HLE17 run on KAlSe2 (I4/mcm), +2.4% (001) biaxial strain, out-of-plane dimension fixed finished: onset of strong absorption (10 per μm) = 4.486 eV, reflectance at 589 nm = 12.83 %, refractive index at 589 nm = 2.116, extinction coefficient at 589 nm = 0.000, refractive index at 193 nm = 2.464, extinction coefficient at 193 nm = 1.652
r²SCAN run on Sn2PbCdS4 (Cmmm) finished: bulk modulus = 63 GPa
r²SCAN run on HfZrMoTiO8 (P222), +1.6% uniaxial strain along [010] finished: net moment = 0.17 μB/atom
r2SCAN+D3(BJ) run on Al2TeSe (P63mc) finished: mean electron mass = 0.44 m_e
HSE06 run on Na2MnTeO6 (R3), AFM, alternating (10-10) planes finished: net moment = 0.00 μB/atom
HSE06+D3 run on C2H3P (Cmc21), at p = 3 GPa (remark: doubtful: two programs disagree under rVV10) finished: lattice constant c = 8.906 Å
GFN1-xTB (tight binding) run on In4NP2As (Pm), ε_biax = -3% in the (100) plane finished: volume = 23.4 Å³/atom
DD-r2SCANH run on α-tellurium dioxide (P41212), ε_[001] = +2%, uniaxial finished: computed smallest direct gap = 4.845 eV; vs experiment: unstrained TeO2 (alpha-TeO2 (paratellurite), P41212): smallest direct gap = 3.79 eV (powder, diffuse reflectance spectroscopy)